First-principles data

Within PET-MAD-S 1.6 (machine-learned potential), GaAl2As3 (P3m1) ((10-10) biaxial strain, ε = -2%) is found to have a ΔE vs. the undeformed cell of 7.917 meV/atom and a mean biaxial stress (tension positive) of -2.876 GPa.
Within r2SCAN+D3(BJ), ordered Sn0.5Ge0.5Se2 (C2/m) is found to have a formation energy of -0.29 eV per atom.
Y2B (R-3m) was studied in GGA-PBEsol, where its formation energy equals 0.05 eV per atom.
Within HSE, In3AlP3Sb (Cm) is found to have a computed minimum direct band gap of 0.750 eV.
Within vdW-DF3-opt1, CdCaTe2 (P4/mmm) is found to have an atomic volume of 29.4 Å3/atom.
Ta2Mo3IrAl2 (P4mm) was studied in vdW-DF-cx, where its N(E) within ~0.2 eV of EF equals 0.754 states/eV per atom.
LuY2Cu (P4/mmm) was studied in GGA-PBEsol, where its formation energy equals -0.06 eV per atom.
Within PBEsol+DMFT, V5Pb (Cmmm) is found to have a maximum dynamically screened moment of a d shell in the paramagnetic state of 0.416 Bohr magnetons, a largest equal-time local magnetic moment of any d shell of 1.983 Bohr magnetons and a mass enhancement m*/m of 1.359.
Within OFR2, ordered SrSe0.75S0.25 (Pm-3m) is found to have an atomic volume of 29.1 Å3/atom.
Within HSE, LiBrF6 (R-3m) is found to have a nearest-neighbor distance averaged over all atoms of 1.899 angstrom and a lattice parameter c of 5.497 angstrom.
Within rVV10, SrSnS2 (Pmc21) is found to have a conduction-band effective mass of 0.13 m0.
MgZn3Se3Te (R3m) was studied in evGW0@r2SCAN, where its computed band gap equals 2.16 eV.
Co2NbSi2 (I4/mmm) was studied in r²SCAN, where its density equals 7.053 g/cm3, its nearest-neighbor distance averaged over all atoms equals 2.320 angstrom, its lattice constant a equals 3.599 angstrom, its lattice parameter c equals 9.703 angstrom and its mean Nb-site bond distance (CN = 16) equals 2.908 angstrom.
L12 Ni3Sn (Pm-3m) was studied in PET-OMAD-S (machine-learned potential), where its B0 equals 174 GPa.
Within mBEEF, ordered MgSe0.25Te0.75 (Cmmm) is found to have an atomic volume of 24.5 Å3/atom.
diniobium carbide (P-3m1) ((10-10) biaxial strain, ε = +0.8%) was studied in MS-B86bl, where its atomic volume equals 14.2 Å3/atom.
Ca2MnO3 (P-3m1) was studied in r²SCAN, where its conduction-band effective mass equals 0.67 m0.
Within r²SCAN, RbCdBiI6 (P312) (at 4.5 GPa) is found to have an atomic volume of 38.5 Å3/atom.
Experimentally, Sc2Si2O7 (C2/m) has a volume of 11.47 Å³/atom (diffraction). Within rigid-ion Morse (force field), pyrochlore scandium disilicate (Fd-3m) is found to have an atomic volume of 9.7 Å3/atom.
Within HSE, CaTiPt2Ga (I-4m2) (remark: without LO-TO splitting) is found to have an ω_max(Γ) of 255 cm^-1.
LaCu4In (Cmmm) was studied in HSE, where its lowest zone-center optical phonon frequency (negative if imaginary) equals 66.78 cm^-1.
Rb2Sb2STeSe2 (P1) was studied in r²SCAN, where its atomic volume equals 38.0 Å3/atom.
NaLi2O3 (R32) was studied in GGA-PBEsol (remark: doubtful: the cell and its end members may not have kept one structure), where its formation energy referenced to the P-6m2 phases of LiO and NaO equals 106.0 meV/atom.
Ba4FeCoO6 (C2/m) was studied in PBEsol+SOC, where its maximum spin magnetic moment on a single atom equals 2.968 Bohr magnetons and its magnitude of the largest atomic orbital magnetic moment equals 0.183 Bohr magnetons.